{"formula": "WTeSe", "sg": "No. 6", "case": "2D form, 1 ML", "xc": "DFT (PBE)", "remark": "doubtful: the gap is so narrow that the bands may be crossed or inverted", "computed smallest direct gap [eV]": 0.241}
{"formula": "HfSSe", "sg": "P3m1", "case": "sheet, 2 layers", "xc": "LDA (VWN)", "computed smallest direct gap [eV]": 1.409}
{"formula": "alpha-LiSiNO", "case": "(1 0 0) slab, slab thickness = 5.2 Å", "xc": "GLLB-SC", "computed smallest direct gap [eV]": 6.668}
{"formula": "wurtzite boron nitride", "lab value": "BN (hexagonal (layered), P63/mmc): smallest direct gap = 6.42 eV (film, 300 K, photocurrent excitation spectroscopy)", "xc": "HSE06@PBE", "computed smallest direct gap [eV]": 9.991}
{"formula": "GaCuSSe", "sg": "No. 9", "case": "(0 1 0) slab, slab thickness = 11.5 Å", "lab value": "bulk GaCuSSe (I-42d): band gap = 2.08 eV (experimental value quoted from Samanta)", "xc": "DFT (PBEsol)", "computed smallest direct gap [eV]": 1.072}
{"formula": "3C-SiC", "sg": "F-43m", "case": "(110) surface, 7.7 Å film, hydrogen-capped", "lab value": "bulk SiC (cubic, F-43m): smallest direct gap = 6.0 eV (300 K)", "xc": "r2SCAN+D3(BJ)", "computed smallest direct gap [eV]": 2.600}
{"formula": "BeCd4Se2Te3", "sg": "Cm", "case": "(010) surface, 6.5 Å film", "xc": "DFT (PBEsol)", "computed smallest direct gap [eV]": 1.648}
{"formula": "SrCaPBr", "sg": "P4/mmm", "case": "(110) surface, 9.2 Å film", "xc": "hybrid DFT (HSE06)", "computed smallest direct gap [eV]": 1.308}
{"formula": "ordered Ga₀.₂Al₀.₈As₀.₈Sb₀.₂", "sg": "No. 160", "xc": "DFT (PBE)", "computed smallest direct gap [eV]": 0.167}
{"formula": "BeGePAs", "sg": "No. 160", "case": "(112̄0) slab, slab thickness = 7.6 Å", "xc": "DFT (PBE)", "computed smallest direct gap [eV]": 0.747}
{"formula": "ordered Cd₀.₅Hg₀.₅S₀.₅Te₀.₅", "sg": "No. 160", "case": "(112̄0) slab, slab thickness = 6.6 Å", "xc": "DFT (PBEsol)", "computed smallest direct gap [eV]": 1.022}
{"formula": "chalcopyrite copper indium diselenide", "sg": "No. 122", "lab value": "band gap = 1.04 eV (298 K)", "xc": "HSEsol", "computed smallest direct gap [eV]": 0.667}
{"formula": "monoclinic ZrO2", "sg": "P21/c", "case": "(010) surface, 10.5 Å film", "lab value": "bulk ZrO2 (monoclinic, P21/c): smallest direct gap = 5.3 eV (electron energy loss spectroscopy)", "xc": "DFT-LDA", "computed smallest direct gap [eV]": 2.120}
{"formula": "YSc2N3", "sg": "Cmcm", "case": "(001) surface, 9.3 Å film", "xc": "B3LYP", "computed smallest direct gap [eV]": 1.697}
{"formula": "ZnSiCS", "case": "(11-20) film, about 8 Å thick (on the ordered crystal's own axes), with O for the outermost S", "xc": "HSE06@PBE", "computed smallest direct gap [eV]": 1.398}
{"formula": "FeTeSe", "sg": "Pmn21", "xc": "HSEsol", "computed smallest direct gap [eV]": 1.454}